DFT results

Formula & Symmetry & Case & Functional & Remark & Result & measured \\
\hline
tetragonal NaLi$_{2}$VO$_{4}$ & No. 121 & - & PBEsol & - & Debye temperature (elastic) 441.1 K & - \\
hexagonal ordered Ti$_{2}$CGe$_{0.5}$Sn$_{0.5}$ & No. 187 & - & HSE06 & - & calculated band gap 0.00 eV & - \\
tetragonal MnGa$_{2}$ & No. 123 & - & LDA & - & density of electronic states g(E) within roughly 0.2 eV on either side of the Fermi level 0.510 states/eV per atom; mean Fermi speed 3.675 10⁵ m/s; spin polarisation near the Fermi level -1.26 %; largest on-site spin moment 1.469 μB & - \\
orthorhombic Cs$_{2}$H$_{2}$FBr$_{3}$ & No. 42 & - & r2SCAN & - & calculated band gap 4.68 eV & - \\
trigonal Rh$_{2}$In$_{2}$Sn & No. 164 & (0001)-plane biaxial strain: -3% & PBEsol & - & lowest optical phonon frequency at Γ (imaginary shown as negative) 125.2 cm-1 & - \\
hexagonal Mo$_{3}$Rh$_{2}$Pt & No. 187 & - & vdW-DF3-opt2 & - & cell volume per atom 14.8 Å3/atom & - \\
monoclinic Al$_{2}$BiAsTe$_{4}$ & No. 10 & - & PBEsol & - & density 6.648 g/cm^3; mean nearest-neighbor separation 2.913 Å; a-axis lattice constant 7.241 Å; unit-cell parameter b 4.087 Å; lattice constant c 7.520 Å; cell angle beta (conventional cell) 107.8 ° & - \\
tetragonal Mg$_{4}$As$_{2}$O & No. 139 & - & PBEsol & - & stiffness matrix element C33 140.9 GPa; stiffness matrix element C44 44.34 GPa; Poisson's ratio (Hill) 0.247; v$_{L}$ (polycrystal) 6.178 km/s; polycrystalline transverse sound velocity 3.581 km/s; Debye temperature (elastic) 465.3 K & - \\
rock-salt strontium oxide & No. 225 & - & PET-OMAD-S (machine-learned potential) & without LO-TO splitting & highest optical phonon frequency at Γ 195 cm-1 & highest zone-centre phonon = 227 cm⁻¹ (infrared dielectric response) \\
Ga2CS & I-42d & - & LDA & - & cell volume per atom 15.7 Å3/atom & - \\
NaBrF2 & P63/mmc & on the lattice of NaClF2 & HSE12 & - & calculated min. direct gap 3.607 eV & - \\
orthorhombic SrCu$_{2}$O$_{3}$ & No. 65 & under 5 GPa pressure & mBEEF & - & density of electronic states g(E) within roughly 0.4 eV on either side of the Fermi level 0.291 states/eV per atom & - \\
Mg4S2SeTe & R3m & - & r2SCAN & - & cell volume per atom 26.1 Å3/atom & - \\
tetragonal ordered Mg$_{0.5}$Zn$_{0.5}$O & No. 123 & -1% strain applied along the [110] axis & PBEsol+D3(BJ) & - & cell volume per atom 9.3 Å3/atom & - \\
tetragonal Mn$_{2}$AlGe & No. 107 & - & r2SCAN+rVV10 & doubtful: the cells may be in different spin or electronic states, so their differences needn't come from the stated change & formation energy 0.00 eV per atom & - \\
tetragonal WPt$_{2}$Cu & No. 123 & (100)-plane biaxial strain: +1.5% & PBEsol & - & cell volume per atom 14.5 Å3/atom & - \\
trigonal FrLi$_{3}$S$_{2}$ & No. 164 & (10$\bar{1}$0)-plane biaxial strain: -2% & PET-MAD-S 1.6 (machine-learned potential) & - & cell volume per atom 32.8 Å3/atom & - \\
rhombohedral CdGaSbTe & No. 160 & - & GW (G0W0@HSE06) & - & calculated band gap 0.91 eV & - \\
rhombohedral CaYSeS & No. 160 & - & PET-MAD-S 1.6 (machine-learned potential) & without LO-TO splitting & highest optical phonon frequency at Γ 263 cm-1 & - \\
CoPtSe4 & P2/m & +1.5% uniaxial strain along [010] & r2SCAN+rVV10 & - & distance from cobalt to the furthest atom in its first coordination sphere 2.394 Å; mean strain normal to the load axis -0.448 % & - \\
monoclinic FeNiPt$_{8}$ & No. 10 & - & PBEsol & - & magnetic moment per atom 0.52 Bohr magnetons per atom & - \\
monoclinic Hf$_{2}$ZrVN$_{2}$ & No. 6 & - & PBEsol & - & v$_{L}$ (polycrystal) 5.757 km/s; polycrystalline transverse sound velocity 3.188 km/s; Debye temperature (elastic) 439.0 K & - \\
tetragonal Bi$_{2}$OS$_{2}$ & No. 129 & (110)-plane biaxial strain: +1.5% & r2SCAN+D3(BJ) & - & energy difference ΔE with respect to the unstrained lattice 4.684 meV per atom; average in-plane stress (σ$_{xx}$ + σ$_{yy}$)/2 (tensile > 0) 2.221 GPa & - \\
cubic Hf$_{3}$ZrO & No. 221 & - & r2SCAN & - & lowest optical phonon frequency at Γ (imaginary shown as negative) 114.8 cm-1; electron-phonon coupling parameter 0.378; electron mean free path λ (300 K) 6.215 nm & - \\
triclinic ordered MgAl$_{0.75}$Ga$_{0.25}$AsO & No. 1 & - & r2SCAN & - & cell volume per atom 16.7 Å3/atom & - \\
monoclinic Ag$_{2}$ZnGeSe$_{2}$S$_{2}$ & No. 5 & - & r2SCAN & - & cell volume per atom 23.0 Å3/atom & - \\
wurtzite gallium nitride & No. 186 & -2.4% strain applied along the [1$\bar{1}$00] axis & Stillinger-Weber (force field) & - & energy difference ΔE with respect to the unstrained lattice 5.835 meV per atom; σ (uniaxial, tension positive) -6.708 GPa & - \\
Zn4TeSeCl4 & C2/m & - & r2SCAN+rVV10 & - & cell volume per atom 22.1 Å3/atom & - \\
In3AlGa2P6 & C2/m & - & r2SCAN & - & cell volume per atom 18.6 Å3/atom & - \\
Rb2AuBr & R3m & - & PBEsol & - & formation energy -0.93 eV per atom & - \\
orthorhombic Be$_{2}$C$_{3}$ & No. 58 & +3.6% strain applied along the [010] axis & r2SCAN & - & a-axis lattice constant 4.713 Å; unit-cell parameter b 5.674 Å; lattice constant c 3.129 Å; density 2.146 g/cm^3; mean nearest-neighbor separation 1.508 Å; shortest Be–X distance (X in the first shell) 1.810 Å & - \\
rhombohedral Ta$_{2}$VCo$_{3}$ & No. 166 & - & HSE12s & - & calculated band gap 0.00 eV & - \\